Calculated properties

Al$_5$C$_3$N (P6$_3$mc, hexagonal) by WC → calculated band gap 0.78 eV; vs measured: Al5C3N (alloy, P63/mmc): band gap 2.2 eV
ordered KSe$_{0.75}$S$_{0.25}$ (P3m1, trigonal) by DFT-r2SCAN → volume 33.1 Å³/atom
Cu$_4$Co$_4$Pt$_2$MnNi (I4/mmm, tetragonal) by MACE-MPA-0 (machine-learned potential) → shear modulus (Hill average) 80.82 GPa, Young's modulus (Hill average) 208.5 GPa, highest zone-centre vibration of the computed cell 241.4 cm⁻¹, energy of mixing from Cu2Co2PtNi and Cu2Co2PtMn in the P4/mmm structure -39.71 meV/atom, Poisson's ratio (Hill average) 0.290, longitudinal speed of sound in a polycrystal 5.000 km/s
intermetallic CaIrCu (Imma, orthorhombic), at the lattice parameters of CaIrPd by vdW-DF-cx → calculated band gap 0.00 eV
Ga2TeS5 (P1) by DFT-PBEsol → mean electronic relative permittivity 6.792, long-wavelength refractive index (mean over directions) 2.606
In$_3$BNSb$_3$ (R3m, rhombohedral) by DFT-PBEsol → lowest optical phonon at the zone centre (negative if imaginary) 23.89 cm⁻¹
ordered Ba$_{0.25}$Sr$_{0.75}$NiSi (I4mm, tetragonal) by DFT-r2SCAN → volume 24.5 Å³/atom
Hg4S3Se (Cm) by PET-OMat-S (machine-learned potential) → lowest optical phonon at the zone centre (negative if imaginary) 24.05 cm⁻¹
copper silver silicide Cu$_5$AgSi (P4/mmm, tetragonal) by DFT (LDA) → density of states within about 0.2 eV of the Fermi level 0.325 states/eV per atom
ordered BeCd$_{0.5}$Zn$_{0.5}$Se$_2$ (Amm2, orthorhombic) by PBEsol+SOC → calculated smallest direct gap 1.604 eV
As2BrISr4 (R-3m, no. 166) by r2SCAN+SOC → hole mass (harmonic mean over directions) 0.677 m_e
intermetallic Al$_2$Cu (Pmmm, orthorhombic) by DFT (LDA) → volume 13.8 Å³/atom; vs measured: Al2Cu (I4/mcm): volume 14.96 Å³/atom (diffraction)
silver copper fluoride AgCuF$_6$ (P312, trigonal), +2.4% [11$\bar{2}$0]/[1$\bar{1}$00] shear strain by DFT-r2SCAN → largest spin moment on one atom 1.058 μB, energy relative to the unstrained cell 0.611 meV/atom, shear stress 0.683 GPa
ordered In$_{0.5}$Al$_{0.5}$Te (Cm, monoclinic) by r2SCAN+rVV10 (remark: without LO-TO splitting) → highest zone-center phonon frequency 352 cm-1
ZrSi2-type HfSi$_2$, (010)-plane biaxial strain: +0.5% by DFT-PBEsol → calculated band gap 0.00 eV; vs measured: unstrained HfSi2 (Cmcm): band gap 0 eV (metallic, no gap)
palladium silicide Pd$_2$Si (Immm, orthorhombic) by DFT-HSE06 → density of states within about 0.2 eV of the Fermi level 0.249 states/eV per atom, mean Fermi velocity 10.70 10⁵ m/s
Li$_2$CdGeSe$_2$Te$_2$ (Fmm2, orthorhombic), (010)-plane biaxial strain: +2% by DFT-HSE06 → calculated smallest direct gap 1.381 eV, energy relative to the unstrained cell 4.099 meV/atom, mean in-plane stress, positive in tension 1.160 GPa
rubidium germanide RbGe (P$\bar{6}$2m, hexagonal) by DFT-r2SCAN (remark: doubtful) → mean electronic relative permittivity 4.244, long-wavelength refractive index (mean over directions) 2.060
ordered Si$_{0.5}$Sn$_{0.5}$ (P6$_3$mc, hexagonal), (0001)-plane biaxial strain: -1.5% by DFT-PBEsol (remark: without LO-TO splitting) → highest zone-center phonon frequency 355 cm-1
Zr$_2$V$_2$CN$_3$ (Pm, monoclinic) by DFT-PBEsol → volume 10.3 Å³/atom
Al$_7$As$_5$Sb$_2$ (R3m, rhombohedral), under 6 GPa by DFT-PBEsol → lowest optical phonon at the zone centre (negative if imaginary) 27.66 cm⁻¹
intermetallic Ti$_3$MoCo$_2$ (P4/mmm, tetragonal) by DFT-r2SCAN → lattice constant a 3.042 Å, lattice constant c 8.982 Å, density 7.143 g/cm³, mean distance to the nearest neighbour 2.605 Å, mean distance from Mo to its 8 nearest neighbours 2.656 Å
ordered Ba$_{0.25}$Sr$_{0.75}$Al$_2$ (P3m1, trigonal) by SCAN → density of states within about 0.4 eV of the Fermi level 0.468 states/eV per atom
ordered TaW$_{0.5}$Mo$_{0.5}$ (F$\bar{4}$3m, cubic) by TM → density of states within about 0.2 eV of the Fermi level 0.727 states/eV per atom, mean Fermi velocity 6.540 10⁵ m/s
ordered Zn$_{0.25}$Cd$_{0.5}$Hg$_{0.25}$S$_{0.75}$Se$_{0.25}$ (Pm, monoclinic) by DFT-HSE06 → formation energy -0.67 eV/atom
magnesium zinc cadmium oxide MgZnCdO$_3$ (P1, triclinic) by DFT-PBEsol → longitudinal speed of sound in a polycrystal 5.559 km/s, transverse speed of sound in a polycrystal 2.454 km/s, elastic Debye temperature 350.0 K
intermetallic Zr$_2$InSn (P4/mmm, tetragonal) by PET-OMAD-S (machine-learned potential) → volume 21.2 Å³/atom
NaLi$_4$NBr$_2$ (R$\bar{3}$m, rhombohedral) by r2SCAN+D4 → mean electronic relative permittivity 3.558, long-wavelength refractive index (mean over directions) 1.886, birefringence (extraordinary less ordinary index) 0.001
yttrium manganese ruthenium silicide Y$_2$MnRu$_3$Si$_4$ (C222, orthorhombic) by DFT-PBEsol (remark: doubtful: it relaxed to a cell whose proportions differ from the given one's by over 8%) → energy of mixing from YMn2Si2 and YRu2Si2 in the I4/mmm structure 24.57 meV/atom, Poisson's ratio (Hill average) 0.283, longitudinal speed of sound in a polycrystal 6.263 km/s, transverse speed of sound in a polycrystal 3.445 km/s, elastic Debye temperature 453.2 K
In$_5$P$_3$S$_3$ (Pmm2, orthorhombic) by MS1 (remark: doubtful) → hole mass (harmonic mean over directions) 1.517 m_e
Pb$_3$SeTe$_2$ (Immm, orthorhombic), (001)-plane biaxial strain: -1% by DFT-PBEsol → energy relative to the unstrained cell 1.856 meV/atom, mean in-plane stress, positive in tension -0.953 GPa
Cu$_2$Al$_2$SO$_3$ (Cm, monoclinic) by DFT-PBEsol (remark: without LO-TO splitting) → highest zone-center phonon frequency 637 cm-1